First-principles data

Task: estimate the PET-OMAD-S (machine-learned potential) result for antifluorite Na2O.
Answer: bulk modulus B 49 GPa
When it is measured, the bulk modulus is 55.6 GPa (synchrotron powder X-ray diffraction in a diamond anvil cell).

Q: What does GGA-PBEsol give for VTa3C2 (P3m1, #156)?
A: The bulk modulus B is 259 GPa.

Task: estimate the GGA-PBEsol result for Ga3BAs4 (P-43m, #215).
Answer: bulk modulus B 81 GPa

Task: estimate the GGA-PBEsol result for wurtzite HgS.
Answer: bulk modulus B 60 GPa
As measured, HgS (cinnabar, P3121) has a bulk modulus of 19.4 GPa (diamond-anvil powder XRD).

Q: What does PET-OMAD-S (machine-learned potential) give for ZnAl2Se4 (I-4) (on the lattice of CdAl2Se4)?
A: The bulk modulus B is 31 GPa.
When ZnAl2Se4 (defect chalcopyrite, I-4) is measured, the bulk modulus is 43.7 GPa (second-order Birch-Murnaghan fit, high-pressure X-ray diffraction).

Q: What does r²SCAN give for VB2 (P6/mmm, #191) (on the lattice of TaB2)?
A: The bulk modulus B is 145 GPa.
When unstrained VB2 (P6/mmm) is measured, the bulk modulus is 322 GPa.

Q: What does PET-OMAD-S (machine-learned potential) give for cubic BaF2 (Fm-3m, #225)?
A: The bulk modulus B is 63 GPa.
As measured, BaF2 (Fm-3m) has a bulk modulus of 57 GPa.

Q: What does r²SCAN give for Mo2Ta (P-3m1, #164)?
A: The bulk modulus B is 250 GPa.

Q: What does GGA-PBEsol give for Cd2SrP2 (C2/m, #12)?
A: The bulk modulus B is 61 GPa.

Task: estimate the PET-OMAD-S (machine-learned potential) result for BeHgS2 (R3m, #160).
Answer: bulk modulus B 69 GPa

Task: estimate the GGA-PBEsol result for ordered Ga0.25Al0.75N (P-4m2, #115) (+3% uniaxial strain along [001]).
Answer: bulk modulus B 191 GPa

Task: estimate the GGA-PBEsol result for rock-salt LaP (Fm-3m).
Answer: bulk modulus B 78 GPa
Measurements on it find a bulk modulus of 67 GPa.

Q: What does GGA-PBE give for Ag2BrCl (P4/mmm)?
A: The bulk modulus B is 41 GPa.

Q: What does GGA-PBEsol give for face-centered cubic Rh?
A: The bulk modulus B is 296 GPa.
When Rh (Fm-3m) is measured, the bulk modulus is 280.1 GPa (fcc).

Task: estimate the GGA-PBEsol result for β-SiC.
Answer: bulk modulus B 221 GPa
In the lab, it shows a bulk modulus of 224 GPa (β (cubic)).

Task: estimate the PET-OMat-S (machine-learned potential) result for VZr2N3 (P-3m1).
Answer: bulk modulus B 235 GPa

Q: What does GGA-PBEsol give for zinc-blende GaAs (F-43m, #216) (+1.2% biaxial strain in the (001) plane)?
A: The bulk modulus B is 65 GPa.
In the lab, unstrained GaAs (F-43m) shows a bulk modulus of 74.8 GPa.

Q: What does EAM (force field) give for AgCuTi2 (P3m1)?
A: The bulk modulus B is 105 GPa.

Task: estimate the GGA-PBEsol result for TiNi2Sn (Fm-3m) (at 2 GPa).
Answer: bulk modulus B 183 GPa

Q: What does PET-MAD-S 1.6 (machine-learned potential) give for MoHfSi (P3m1, #156)?
A: The bulk modulus B is 145 GPa.

Task: estimate the GGA-PBEsol result for NiLiH2 (P4/mmm, #123).
Answer: bulk modulus B 120 GPa

Q: What does PET-OMat-S (machine-learned potential) give for ScAuGa (P63mc)?
A: The bulk modulus B is 95 GPa.

Q: What does GGA-PBEsol give for ordered Sn0.5Ge0.5O2 (I4_1md, #109)?
A: The bulk modulus B is 200 GPa.

Q: What does GGA-PBEsol give for half-Heusler NiMgSb (F-43m, #216)?
A: The bulk modulus B is 93 GPa.

Q: What does PET-OMAD-S (machine-learned potential) give for hcp Ag (started as hcp)?
A: The bulk modulus B is 115 GPa.
In experiments on Ag (Fm-3m), the bulk modulus is 101 GPa.

Q: What does PET-OMAD-S (machine-learned potential) give for TaTiC (P3m1) (remark: doubtful: the cell is unstable against strain in DFT)?
A: The bulk modulus B is 180 GPa.

Task: estimate the PET-OMAD-S (machine-learned potential) result for TiTa2C3 (Immm, #71).
Answer: bulk modulus B 280 GPa

Q: What does GGA-PBEsol give for CaGaGeH (P3m1)?
A: The bulk modulus B is 56 GPa.

Q: What does GGA-PBEsol give for B2 YZn (Pm-3m)?
A: The bulk modulus B is 67 GPa.
When YZn (Pm-3m) is measured, the bulk modulus is 62 GPa.

Task: estimate the GGA-PBEsol result for Na4H3Cl (Pm-3m).
Answer: bulk modulus B 24 GPa

Task: estimate the GGA-PBEsol result for PtHfSi (F-43m, #216) (+1.2% biaxial strain in the (001) plane).
Answer: bulk modulus B 166 GPa

Q: What does GGA-PBEsol give for InBN2 (P-4m2, #115)?
A: The bulk modulus B is 219 GPa.